BLYP run on V2Ba3O8 (R-3m), -1.5% (0001) biaxial strain finished: cell volume per atom = 16.7 Å³ per atom [experimental value: unstrained V2Ba3O8 (R-3m): volume = 15.79 Å³/atom (diffraction)]
DFT (PBEsol) run on Ti2PtPdGa2 (P-6m2), at 16 GPa finished: cell volume per atom = 13.7 Å³ per atom
CHGNet 0.3.0 (machine-learned potential) run on AlGa2Sb3 (I-4m2) finished: cell volume per atom = 29.8 Å³ per atom
DFT (PBEsol) run on LaTeF (P4/nmm) finished: cell volume per atom = 22.7 Å³ per atom
DFT (PBEsol) run on TiCu2BaS3Se (P1) finished: cell volume per atom = 22.5 Å³ per atom
DFT-LDA run on LiO (P4_2/mnm) finished: cell volume per atom = 9.4 Å³ per atom [experimental value: LiO (P63/mmc): volume = 8.37 Å³/atom (diffraction)]
PET-MAD-S 1.6 (machine-learned potential) run on Pd3Pt (I4/mmm) finished: cell volume per atom = 15.0 Å³ per atom
PET-MAD-S 1.6 (machine-learned potential) run on AuRaOF (P4/nmm) (remark: doubtful: it relaxed to a cell whose proportions differ from the given one's by over 8%) finished: cell volume per atom = 18.2 Å³ per atom
r2SCAN+rVV10 run on CuCoBaP2 (I-4m2) finished: cell volume per atom = 18.4 Å³ per atom
r2SCAN meta-GGA run on Ni5Ge (P2/m) finished: cell volume per atom = 10.9 Å³ per atom
vdW-DF-C09 run on NbCu3Se3Te (R3m) finished: cell volume per atom = 22.6 Å³ per atom
TM run on MgSc2HfO6 (R-3) finished: cell volume per atom = 12.0 Å³ per atom
r2SCAN meta-GGA run on La2SSe2 (Immm) finished: cell volume per atom = 33.8 Å³ per atom
DFT-LDA run on CaY2SnO (P4/mmm) finished: cell volume per atom = 20.3 Å³ per atom
DFT (PBEsol) run on LiCl2 (P-1) finished: cell volume per atom = 22.6 Å³ per atom
optB88-vdW run on BiMgNaO4 (I-4), P = 20 GPa finished: cell volume per atom = 11.3 Å³ per atom
HSE12 run on AlZnTi2 (I4/mmm) finished: cell volume per atom = 15.7 Å³ per atom
MACE-MPA-0 (machine-learned potential) run on GaV (Cmcm) finished: cell volume per atom = 14.1 Å³ per atom
r2SCAN+rVV10 run on r-BN, ε_[11-20] = -2%, uniaxial finished: cell volume per atom = 8.6 Å³ per atom [experimental value: unstrained BN (F-43m): volume = 5.91 Å³/atom (diffraction)]
DFT (PBEsol) run on GaN (R3m), P = 7.5 GPa finished: cell volume per atom = 11.0 Å³ per atom [experimental value: GaN (P63mc) at ambient pressure: volume = 11.52 Å³/atom (diffraction)]
HSE06+D3(BJ) run on Pt3TeS5 (Cm), ε_[010] = +3%, uniaxial finished: cell volume per atom = 18.4 Å³ per atom
r2SCAN meta-GGA run on CoNiAl5 (Cm) finished: cell volume per atom = 13.5 Å³ per atom
r2SCAN+rVV10 run on PtZrSe2Te2 (C2/m) finished: cell volume per atom = 25.3 Å³ per atom
r2SCAN meta-GGA run on GaIrTiMg (F-43m) finished: cell volume per atom = 14.9 Å³ per atom
r2SCAN meta-GGA run on TaMnCoAl (F-43m), at 3 GPa finished: cell volume per atom = 12.7 Å³ per atom
r2SCAN+D3(BJ) run on Sr2CaMgO4 (I-4m2) finished: cell volume per atom = 14.4 Å³ per atom
PET-OMAD-S (machine-learned potential) run on B3 ZnO, ε_[001] = +2.4%, uniaxial finished: cell volume per atom = 11.8 Å³ per atom [experimental value: unstrained ZnO (P63mc): volume = 11.90 Å³/atom (293 K, diffraction)]
HISS run on MgPd5 (Cmmm), at 4.5 GPa finished: cell volume per atom = 14.7 Å³ per atom
DFT (PBEsol) run on NaICl2 (C2/c) finished: cell volume per atom = 30.0 Å³ per atom
r2SCAN+SOC run on WMo3 (Pm-3n) finished: cell volume per atom = 16.0 Å³ per atom
r2SCAN meta-GGA run on ZrV4Hf (F-43m) finished: cell volume per atom = 16.3 Å³ per atom
DFT (PBEsol) run on V2HfSrO8 (C2/m), ε_[001] = -0.75%, uniaxial finished: cell volume per atom = 15.2 Å³ per atom